Within r²SCAN, La2MgAu4Si3 in P-4m2 is found to have a volume of 20.3 Å³ per atom.
CuPuBr5 in No. 15 was studied in r2SCAN+U+rVV10, where its volume equals 32.9 Å³ per atom.
Within r²SCAN, ScInO3 in No. 194 is found to have a volume of 12.8 Å³ per atom.
Ba5Mg2Zn in No. 55 was studied in r²SCAN, where its volume equals 44.7 Å³ per atom.
Within r2SCAN+rVV10, Ba3Pd6Sb2As in P-3m1 is found to have a volume of 25.7 Å³ per atom.
Within r2SCAN+rVV10, C36H30N4 in P-1 is found to have a volume of 9.5 Å³ per atom. Experiment gives it a volume of 10.29 Å³/atom (296 K, diffraction).
Within r2SCAN+U, NaLi2TiCl6 in No. 1 is found to have a volume of 21.3 Å³ per atom.
Within r2SCAN+U+rVV10, RbTl2TiCl6 in No. 2 is found to have a volume of 29.8 Å³ per atom.
NaIn(PO4)F in No. 15 was studied in r²SCAN, where its volume equals 12.6 Å³ per atom.
Cs2RbLaF6 in P21/c was studied in r²SCAN, where its volume equals 24.0 Å³ per atom.
C2H6TeSBr4 in No. 2 was studied in r2SCAN+rVV10, where its volume equals 18.3 Å³ per atom. In the lab, it shows a volume of 18.30 Å³/atom (120 K, diffraction).
Within r2SCAN+U, Co3(PO4)4 in P21/c is found to have a volume of 13.1 Å³ per atom.